DFT results

1. SC16 AlAs: PET-OMAD-S+D3(BJ) (machine-learned potential) atomic volume 20.3 Å^3/atom; vs lab value: AlAs (F-43m): volume 22.67 Å³/atom (diffraction)
2. monoclinic Sr2MgAlIn2 (Cm), +0.75% [010] uniaxial strain: DFT-PBEsol density of states N(E) averaged over approximately EF ± 0.2 eV 0.428 states/eV per atom, strain energy 0.336 meV per atom, stress along the uniaxial loading direction (positive for tension) 0.480 GPa